Simulation summary

Compound  Symmetry  Case  Theory  Atomic volume [A^3/atom]  measured
lanthanum orthotantalate  Cmc2₁  under uniaxial strain of -1.5% in the [100] direction  PBEsol  13.4  unstrained LaTaO4 (Cmc21): volume = 13.61 Å³/atom (diffraction)